First-principles data

crystal; symmetry; case; theory; remark; cell volume per atom [Å3/atom]; experimental value
cubic PbZrO3; Pm-3m; -; PBEsol; -; 14.5; PbZrO3 (Pbam): volume 14.27 Å³/atom (100 K, diffraction)
Ba2ZrOsO6; Fm-3m; at 1.5 GPa; PBEsol; -; 13.5; -
CrAl9Sn3Si5; P-62m; -; PBE; -; 18.2; -
BAl3P2As2; P3m1; -; GFN1-xTB (tight binding); -; 19.2; -
ordered Sn0.5Si0.5O2; Cc; uniaxial strain ∥ [010]: +1.2%; r2SCAN; -; 16.5; -
ordered Sn0.25Si0.75O2; C2/m; uniaxial strain ∥ [010]: -1%; PBE; -; 9.0; -
TaCr2; P6_3/mmc; -1.2% equibiaxial strain in (11-20); PBE; -; 13.7; unstrained TaCr2 (P63/mmc): volume 14.11 Å³/atom (diffraction)
WNbCN; P4/mmm; -; LDA; -; 10.3; -
TlAlSb2; P-4m2; -; PBEsol; -; 32.7; -
InTaSe4; Cmmm; -; PBEsol; -; 25.4; -
aluminium chloride; C2/m; -1.5% equibiaxial strain in (001); PET-MAD-S 1.6+D3(BJ) (machine-learned potential); -; 21.5; unstrained AlCl3 (C2/m): volume 22.09 Å³/atom (diffraction)
WZrTe4; Cm; at 3 GPa; r2SCAN+D3(BJ); -; 25.8; -
Ni3Fe; R-3m; +1% equibiaxial strain in (0001); EAM (force field); -; 11.2; unstrained Ni3Fe (Pm-3m): volume 11.14 Å³/atom (diffraction)
ordered Ge0.8Si0.2; Imma; -0.75% equibiaxial strain in (010); PET-MAD-S 1.6 (machine-learned potential); -; 22.1; -
ordered Ca0.5Sr0.5O2; I422; -; PBEsol; -; 12.4; -
beta-indium monoselenide; -; -; PBE+D3(BJ); -; 29.5; -
WTiO4; Cmmm; uniaxial strain ∥ [100]: +2.4%; CHGNet 0.3.0 (machine-learned potential); doubtful: it relaxed to a cell whose proportions differ from the given one's by over 8%; 11.7; -
GeZnO2; R-3m; -; r2SCAN; -; 11.4; -
Sc3InAl2N6; Cm; -0.75% equibiaxial strain in (001); SevenNet-l3i5 (machine-learned potential); -; 10.7; -
Mg2Cd2STe3; Pmm2; -; PBEsol; -; 30.9; -
A-type lanthana; -; -4.5% equibiaxial strain in (11-20); PBE; -; 16.1; unstrained La2O3 (Ia-3): volume 18.62 Å³/atom (diffraction)
Fe2ZrSi2; I4/mmm; -; SevenNet-l3i5 (machine-learned potential); -; 13.8; -
Ni4SiGe3; Pm; +1% biaxial strain in the (001) plane; PET-OMAD-S (machine-learned potential); -; 12.9; -
ZrO2; Pca21; -; RPBE; -; 11.9; volume 11.28 Å³/atom (diffraction)